DFT results

HfZrN2 in P4/mmm was studied in r2SCAN (remark: doubtful: it includes the strain energy of another functional's geometry), where its formation energy equals -1.98 eV per atom.

CuCo<sub>2</sub>CrO<sub>4</sub> in #12 (+0.5% (001) biaxial strain) was studied in PBEsol, where its near-Fermi-level density of states (DOS, window half-width ≈ 0.2 eV) equals 0.248 states/eV per atom, its spin polarization P close to the Fermi level equals 13.68 %, its maximum spin magnetic moment on a single atom equals 3.302 μB, its energy relative to the unstrained structure equals 0.473 meV/atom and its avg. in-plane stress (+ = tension) equals 1.721 GPa.

Si3C2Ge in I-4m2 (+1.6% uniaxial strain along [110]) was studied in PBEsol+D3, where its near-Fermi-level density of states (DOS, window half-width ≈ 0.2 eV) equals 0.197 states/eV per atom, its energy relative to the unstrained structure equals 1.631 meV/atom and its axial stress under uniaxial loading (tensile positive) equals 2.970 GPa.

Within PBE+U, Ba<sub>2</sub>SrMn<sub>3</sub>O<sub>9</sub> in #194 is found to have a theoretical E<sub>CBM</sub> − E<sub>VBM</sub> over the mesh k-points only (may exceed the true E<sub>g</sub>, taken as 0 if below 0.1 eV) of 1.20 eV.

Within LDA, ordered In<sub>0.8</sub>Al<sub>0.2</sub>P<sub>0.4</sub>Sb<sub>0.6</sub> in #160 (remark: doubtful) is found to have a near-Fermi-level density of states (DOS, window half-width ≈ 0.2 eV) of 0.051 states/eV per atom.

Al<sub>4</sub>HfZrC<sub>5</sub> in #160 (+1% (0001) biaxial strain) was studied in SevenNet-0 (machine-learned potential), where its energy relative to the unstrained structure equals 3.181 meV/atom and its avg. in-plane stress (+ = tension) equals 4.137 GPa.

Within WC, Li<sub>2</sub>NiCuO<sub>4</sub> in #119 is found to have a near-Fermi-level density of states (DOS, window half-width ≈ 0.2 eV) of 0.330 states/eV per atom.

Within PET-OMat-S (machine-learned potential), B2 MgLu in #221 is found to have a volume of 25.9 A^3/atom. Measurements on it find a volume of 25.89 Å³/atom (diffraction).